Computed values

| crystal | symmetry | theory | remark | result | experiment |
|---|---|---|---|---|---|
| gamma-FeNaO2 | - | r²SCAN | - | largest local moment 3.53 μB; magnetic polarization J 0.00 T; magnetic energy difference ΔE = E_other − EFM (lowest-energy other order) -417 meV per magnetic atom | FeNaO2 (R-3m): saturation moment per atom = 1.25 μB (in a saturating field, pulsed-field magnetization to 25 T); FeNaO2 (β, Pna21): ordered moment = 4.2 μB (for Fe, 290 K) |
| AsTiZr | Pnma | r²SCAN | the magnetic order is undecided | largest local moment 0.38 μB; magnetic polarization J 0.00 T; magnitude of the spin polarisation of the Fermi-level density of states 0.0 %; magnetic energy difference ΔE = E_other − EFM (lowest-energy other order) -2 meV per magnetic atom | - |